{"formula": "Mg₅Pd₁₀Si₁₆", "sg": "F-43m", "measured": "volume 16.09 Å³/atom (diffraction)", "xc": "r2SCAN, at 300 K with vibrations", "equilibrium volume at 300 K (r2SCAN + phonons) [Å³/atom]": 16.24}
{"formula": "NaGe₂N₃", "sg": "Cmc2₁", "xc": "r2SCAN, at 300 K with vibrations", "equilibrium volume at 300 K (r2SCAN + phonons) [Å³/atom]": 12.31}
{"formula": "LiAlSe₂", "sg": "I-42d", "xc": "r2SCAN+rVV10, at 300 K with vibrations", "equilibrium volume at 300 K (r2SCAN + phonons) [Å³/atom]": 23.18}
{"formula": "V8O", "sg": "P42/mnm", "xc": "r2SCAN, at 300 K with vibrations", "equilibrium volume at 300 K (r2SCAN + phonons) [Å³/atom]": 12.49}
{"formula": "ZnAl₂", "sg": "P-3m1", "xc": "r2SCAN, at 300 K with vibrations", "equilibrium volume at 300 K (r2SCAN + phonons) [Å³/atom]": 15.84}
{"formula": "HfZr2C2", "sg": "C2/c", "xc": "r2SCAN, at 300 K with vibrations", "equilibrium volume at 300 K (r2SCAN + phonons) [Å³/atom]": 15.59}
{"formula": "Y₃ZrO", "sg": "Pm-3m", "xc": "r2SCAN, at 300 K with vibrations", "equilibrium volume at 300 K (r2SCAN + phonons) [Å³/atom]": 23.61}
{"formula": "RuSi2", "sg": "Cmce", "xc": "r2SCAN, at 300 K with vibrations", "equilibrium volume at 300 K (r2SCAN + phonons) [Å³/atom]": 14.04}
{"formula": "VSiO₃", "sg": "C2/c", "xc": "r2SCAN, at 300 K with vibrations", "equilibrium volume at 300 K (r2SCAN + phonons) [Å³/atom]": 10.53}
{"formula": "La₆FeSn₂", "sg": "Fm-3m", "xc": "r2SCAN, at 300 K with vibrations", "equilibrium volume at 300 K (r2SCAN + phonons) [Å³/atom]": 31.28}
{"formula": "CaZn₂O₃", "sg": "Cmc2₁", "xc": "r2SCAN, at 300 K with vibrations", "equilibrium volume at 300 K (r2SCAN + phonons) [Å³/atom]": 13.43}
{"formula": "chalcopyrite ZnGeP₂", "measured": "volume 20.05 Å³/atom (diffraction)", "xc": "r2SCAN, at 300 K with vibrations", "equilibrium volume at 300 K (r2SCAN + phonons) [Å³/atom]": 20.06}
{"formula": "Fe₃Co₄Al", "sg": "Im-3m", "xc": "r2SCAN, at 300 K with vibrations", "equilibrium volume at 300 K (r2SCAN + phonons) [Å³/atom]": 11.54}
{"formula": "LaRh₂P₂", "sg": "P4/nmm", "xc": "r2SCAN, at 300 K with vibrations", "equilibrium volume at 300 K (r2SCAN + phonons) [Å³/atom]": 17.15}
{"formula": "GaVF6", "sg": "R-3", "xc": "r2SCAN+rVV10, at 300 K with vibrations", "equilibrium volume at 300 K (r2SCAN + phonons) [Å³/atom]": 11.79}
{"formula": "Cs₂NaVO₄", "sg": "P2₁/m", "measured": "volume 20.14 Å³/atom (diffraction)", "xc": "r2SCAN+rVV10, at 300 K with vibrations", "equilibrium volume at 300 K (r2SCAN + phonons) [Å³/atom]": 19.31}